First-principles data

| Formula | Symmetry | Case | Theory | Remark | Result | measured |
|---|---|---|---|---|---|---|
| Ge3N4 (trigermanium tetranitride) | P31c, trigonal | - | HSE06 | - | theoretical width of the largest electronic gap close to E_F 3.419 eV; theoretical energy gap between occupied and unoccupied states 3.419 eV | - |
| TaGe2 | P6222 | (0001) surface, 6.7 Å film | BLYP | doubtful: it includes the strain energy of another functional's geometry | surface energy σ 1.05 J/m² | - |
| ordered YTa0.5Nb0.5O4 | P1, triclinic | - | MACE-MPA-0 (machine-learned potential) | - | incompressibility 145 GPa | - |
| C2MoTa | P-6m2, hexagonal | - | MS2 | - | density of states within about 0.4 eV of the Fermi energy 0.513 states/eV per atom | - |
| ZnSnO3 (zinc tin trioxide) | C2/m, monoclinic | (001) surface, 18.0 Å thin film | optB88-vdW | - | theoretical lowest direct band-gap energy E_dir 1.242 eV | bulk ZnSnO3 (R-3): optical gap 3.7 eV (at an unstated temperature, by optical absorption) |
| ordered In0.6Al0.4P | R3m, rhombohedral | - | AM05 | doubtful: it includes the strain energy of another functional's geometry | enthalpy of formation -0.31 eV per atom | - |
| ordered Ga0.2Al0.8As0.8P0.2 | I-4, tetragonal | - | GFN1-xTB (tight binding) | - | aggregate shear-wave velocity V_S 2.831 km/s; elastic Debye temperature θ_D 336.1 K | - |
| Hf3Se8W | Pmm2, orthorhombic | S incorporated on the Se sublattice (site 2 of 4), substituted fraction x = 1/16 | optB88-vdW | doubtful: it includes the strain energy of another functional's geometry | ΔE_sub -0.68 eV | - |
| ordered Mg0.5Zn0.5O | P3m1, trigonal | (11-20) surface, 9.8 Å thin film | PBEsol+U | - | theoretical lowest direct band-gap energy E_dir 2.282 eV | Mg0.5Zn0.5O (alloy, P63mc): band gap 4.5 eV (film) |
| CuGaBr4 | P2/m | sheet, 2 layers | PBEsol+D3(BJ) | - | CBM depth below vacuum 4.66 eV | - |
| NaPdPSe4 | Fmmm | neutral P interstitial, 28-atom cell | PBE | - | theoretical width of the largest electronic gap close to E_F 0.489 eV; theoretical energy gap between occupied and unoccupied states 0.000 eV | - |
| ordered W0.5Mo0.5GeSi | Amm2, orthorhombic | neutral Si vacancy (next to 3 Ge, 3 Mo, 2 Si and 2 W), 36 atoms/cell | PBE | - | density of states within about 0.4 eV of the Fermi energy 0.331 states/eV per atom | - |